Calculated properties

Calculations on KTl3Mn2Cl9 (space group #164) with r2SCAN+U+rVV10 yield an energy of formation of -1.41 eV per atom.
With r2SCAN meta-GGA, we obtain for Fe2Co4Zn2C (space group #139) an energy of formation of 0.02 eV per atom.
Calculations on Y6NiIr (space group Pmc21) with r2SCAN meta-GGA yield an energy of formation of -0.39 eV per atom.
Calculations on VW2B2 (space group P4/mbm) with r2SCAN meta-GGA yield an energy of formation of -0.56 eV per atom.
With r2SCAN meta-GGA, we obtain for Ti2Au3Zn3 (space group #160) an energy of formation of -0.33 eV per atom.
Calculations on C13H14N2O (space group #2) with r2SCAN+rVV10 yield an energy of formation of -0.12 eV per atom.
Calculations on Ca5Ta4O15 (space group #164) with r2SCAN meta-GGA yield an energy of formation of -3.24 eV per atom.
Calculations on LaMg11Rh (space group C2/m) with r2SCAN meta-GGA yield an energy of formation of -0.15 eV per atom.
With r2SCAN+rVV10, we obtain for Ba7Al4Bi9 (space group #59) an energy of formation of -0.83 eV per atom.
With r2SCAN meta-GGA, we obtain for K3PrPm2O6 (space group #12) an energy of formation of -2.84 eV per atom.
Calculations on Sr2La3CuFe4O15 (space group #166) with r2SCAN+U yield an energy of formation of -2.48 eV per atom.
With r2SCAN+rVV10, we obtain for Rb2Te (space group #194) an energy of formation of -1.19 eV per atom.
Calculations on Sc5Ru4Hg (space group P4/mmm) with r2SCAN meta-GGA yield an energy of formation of -0.60 eV per atom.
With r2SCAN+U, we obtain for LiCu2O2 (space group #62) an energy of formation of -1.17 eV per atom. In experiments on it, the formation enthalpy is -555.8 kJ/mol (powder, 298 K, HCl solution calorimetry at room temperature).
Calculations on NaTlMnCl4 (space group #11) with r2SCAN+U+rVV10 yield an energy of formation of -1.57 eV per atom.
Calculations on IrSe2F (space group #156) with r2SCAN+rVV10 yield an energy of formation of -0.71 eV per atom.